Calculated properties

Task: estimate the r²SCAN result for Bi4Ru3O12 (#220).
Answer: total magnetic moment per atom 0.00 Bohr magnetons per atom

Task: estimate the r2SCANh result for Mg12W11SeO48 (#5).
Answer: calculated E_gap 4.09 eV

Task: estimate the r²SCAN result for a (100)-oriented surface of Ti3TaN2 (#63).
Answer: work function φ 3.56 eV

Task: estimate the an estimate of Ce³⁺'s light (PBEsol ΔSCF and a learned potential's force constants, scaled to measurement) result for SrLu2O4 (#62) (site: Sr).
Answer: predicted energy of the 5d–4f luminescence of Ce³⁺ 2.63 eV

Q: What does r²SCAN give for HfGe2 (#12)?
A: The crystallographic density D_x is 9.67 g/cm^3, the cohesive energy is 5.06 eV per atom and the N(E_F) is 0.518 per eV per atom.

Task: estimate the GGA-PBEsol result for CsSc9Se12 (#157).
Answer: total magnetic moment per atom 0.00 Bohr magnetons per atom

Q: What does r²SCAN give for Ba3Si6O12N2 (#147)?
A: The incompressibility is 78 GPa.

Q: What does RPBE give for a (0001)-oriented surface of Ni2SbTe2 (#194)?
A: The ΔE_C (RPBE) is 4.83 eV, the ΔE_O (RPBE) is 2.22 eV and the carbon adsorption energy minus oxygen adsorption energy calculated with the RPBE functional is 2.61 eV.

Task: estimate the r2SCAN+rVV10 result for KSc24Te27 (P-62m).
Answer: crystal elongation from the Wulff construction 1, flatness of the Wulff construction 3.23, fraction of the Wulff shape covered by the predominant {hkl} family 64 %, mean surface energy of the equilibrium morphology 0.40 J/m^2, E_f of a 5 nm nanoparticle -1.252 eV per atom and equilibrium morphology sphericity 0.72

Q: What does r²SCAN give for a (104)-oriented surface of La6Rh5 (#38)?
A: The surface energy σ is 0.76 J/m^2.

Task: estimate the r2SCAN+rVV10 result for a (110)-oriented surface of Li2H4TeO6 (#15).
Answer: ionization potential 7.17 eV

Task: estimate the r2SCAN+U+rVV10 result for Mn23O42(AsO4)2 (#148).
Answer: maximum local magnetic moment 4.05 μB, μ_0M_s 0.89 T and ferromagnetic stabilization energy relative to the lowest competing magnetic order 2 meV per magnetic atom

Task: estimate the r²SCAN result for Ta4Hg2GaC2 (#194).
Answer: mean surface energy of the equilibrium morphology 1.25 J/m^2, fraction of the Wulff shape covered by the predominant {hkl} family 53 %, flatness of the Wulff construction 2.22, crystal elongation from the Wulff construction 1, equilibrium morphology sphericity 0.79 and E_f of a 5 nm nanoparticle -0.223 eV per atom

Q: What does r2SCAN+U give for Ag2W2O7 (#227)?
A: The formation enthalpy is -1.52 eV per atom.

Task: estimate the r²SCAN result for RbLaZnTe3 (#63).
Answer: crystallographic density D_x 4.94 g/cm^3, energy relative to competing phases 13 meV/atom and cohesive energy 3.51 eV per atom

Q: What does r²SCAN give for TiIr5Ga2 (#139)?
A: The crystallographic density D_x is 16.93 g/cm^3, the cohesive energy is 6.33 eV per atom and the N(E_F) is 0.292 per eV per atom.

Task: estimate the r²SCAN result for NdMg2P2 (P-3m1).
Answer: incompressibility 76 GPa

Q: What does r²SCAN give for a (011)-oriented surface of Zr3FeN (#63)?
A: The work function φ is 3.66 eV.

Q: What does r2SCAN+rVV10 give for BiSb (#160)?
A: The crystallographic density D_x is 8.28 g/cm^3, the energy relative to competing phases is -8 meV/atom, the cohesive energy is 2.69 eV per atom and the N(E_F) is 0.02 per eV per atom.
In experiments on BiSb (R-3m), the density is 8.392 g/cm³ (284.15 K, specific gravity of Bi-Sb alloy).

Q: What does a hydrogen-like model (on r2SCAN's band mass) give for the point defect H_i in CuHg2BS4 (#82) (remark: a hydrogen-like estimate)?
A: The position of the defect's donor level below E_CBM is 0.01 eV and the ionisation energy of the defect's deepest level with respect to the closer band edge is 0.01 eV.

Task: estimate the r²SCAN result for a (201)-oriented surface of TiNi2Pt10Zn3 (#123).
Answer: surface energy σ 1.96 J/m^2

Task: estimate the r²SCAN result for the (10-10) surface of RhSi (P63/mmc) (remark: perhaps lowered by a distortion).
Answer: surface energy σ 1.43 J/m^2

Q: What does HSE give for Si2Te3 (#147)?
A: The calculated E_gap is 2.64 eV.
Experimentally, Si2Te3 (P-31c) has a band gap of 2.2 eV.

Task: estimate the r²SCAN result for MnGaO3 (#73).
Answer: shear modulus 89 GPa and Young's modulus 233 GPa